When Ba0.5Sr0.5Nb2O6 (alloy, P4bm) is measured, the band gap is 3.4 eV (indirect, with tail to 2.6 eV, photoelectrolysis quantum efficiency). PBE0@PBE predicts that BaSrNb4O12 (P2/m) has a calculated band gap of 6.32 eV.
PET-MAD-S 1.6 (machine-learned potential) predicts that Al3Ga4P3As4 (R3m) has an elastic constant C44 of 37.91 GPa.
PET-OMat-S (machine-learned potential) gives Zn2Mg6BN (P4/mmm) a bulk modulus of 58 GPa.
PBEsol gives GaInAs2 (P3m1) (with the lattice vectors of InGaP2) a mean distance to the nearest neighbour of 2.425 Å and a mean distance from the As site to its 4 nearest neighbours of 2.454 Å.
MACE-MPA-0 (machine-learned potential) predicts that NbTiC2 (R-3m) has a volume of 10.8 Å³/atom.
Experimentally, MgF2 (P42/mnm) has a volume of 10.88 Å³/atom (diffraction). PBE predicts that fluorite MgF2 (Fm-3m) has a volume of 10.4 Å³/atom.
PBEsol gives VHfN2 (P-6m2) a density of states within about 0.2 eV of the Fermi level of 0.465 states/eV per atom and a mean Fermi velocity of 3.072 10⁵ m/s.
PET-OMat-S (machine-learned potential) gives GaInSbAs (R3m) a lowest optical phonon at the zone centre (negative if imaginary) of 40.38 cm⁻¹.